Within r2SCAN meta-GGA, MnCo3 [Cmcm] is found to have a net magnetization of 2.27 μB per atom. As measured, Co0.75Mn0.25 (alloy, Fm-3m) has a saturation moment per atom of 0.5 μB (magnetisation).

HfTiTa4O8N4 [P21] was studied in HSE06 hybrid DFT, where its net magnetization equals 0.00 μB per atom.

Pd5Cu2In2 [Cmcm] was studied in r2SCAN meta-GGA, where its net magnetization equals 0.00 μB per atom.

Within r2SCAN+rVV10, LuSc5Au6Sb8 [R3m] is found to have a net magnetization of 0.00 μB per atom.

Ca3La6BiP2S6 [R-3] was studied in r2SCAN meta-GGA, where its net magnetization equals 0.00 μB per atom.

Y4TaN5 [I4/m] was studied in r2SCAN meta-GGA, where its net magnetization equals 0.00 μB per atom.

Within r2SCAN meta-GGA, LiSc3O [Pm-3m] is found to have a net magnetization of 0.21 μB per atom.

AcBiO4 [Cmcm] was studied in HSE06 hybrid DFT, where its net magnetization equals 0.00 μB per atom.

Within r2SCAN meta-GGA, LiAlW2N4 [P-3m1] is found to have a net magnetization of 0.00 μB per atom.

Within r2SCAN meta-GGA, Sc3NCl3 [I4132] is found to have a net magnetization of 0.00 μB per atom.

Cs8Cd9Te15 [Cm] was studied in r2SCAN+rVV10, where its net magnetization equals 0.00 μB per atom.

Within r2SCAN+rVV10, CuMg2AlTe4 [I-42m] is found to have a net magnetization of 0.00 μB per atom.

WC-type MoN [P-6m2] was studied in DFT (PBEsol), where its net magnetization equals 0.00 μB per atom.

Ca3Sb2 [P-3m1] was studied in r2SCANh, where its net magnetization equals 0.00 μB per atom.

Within r2SCAN meta-GGA, Sr3CaB8O16 [P2] is found to have a net magnetization of 0.00 μB per atom.

CaPb4Se5 [R-3m] was studied in r2SCAN+rVV10, where its net magnetization equals 0.00 μB per atom.